Computed values

crystal	space group	case	functional	remark	result	observed
RbNaCdO2	C2/m	-	DFT (PBEsol)	doubtful	mean electronic dielectric constant ε_∞ 4.072; zero-frequency electronic refractive index (directional average) 2.018	-
Mg2C	Fm-3m	(110)-plane biaxial strain: +1.5%	AK13	-	mean electronic dielectric constant ε_∞ 8.107; zero-frequency electronic refractive index (directional average) 2.847	-
Na2HfZr3N6	Cm	-	DFT (PBEsol)	-	mean electronic dielectric constant ε_∞ 8.088; zero-frequency electronic refractive index (directional average) 2.844	-
LiYTe2	I41/amd	-	DFT (PBEsol)	doubtful	mean electronic dielectric constant ε_∞ 9.425; zero-frequency electronic refractive index (directional average) 3.070	-
BeSe	P42/mnm	-	DFT-LDA	-	mean electronic dielectric constant ε_∞ 5.876; zero-frequency electronic refractive index (directional average) 2.424; Δn (n_e − n_o) -0.031	BeSe (F-43m): electronic permittivity 6.1
CsLiTeCl6	P312	-	r2SCAN meta-GGA	-	mean electronic dielectric constant ε_∞ 2.876; zero-frequency electronic refractive index (directional average) 1.696; Δn (n_e − n_o) -0.116	-
Sr3PBr3	Pm-3m	keeping the Ca3PBr3 lattice	DFT (PBEsol)	doubtful	mean electronic dielectric constant ε_∞ 6.109	-
Cs2I2S5O	Cm	-	r2SCAN meta-GGA	-	mean electronic dielectric constant ε_∞ 4.683; zero-frequency electronic refractive index (directional average) 2.164	-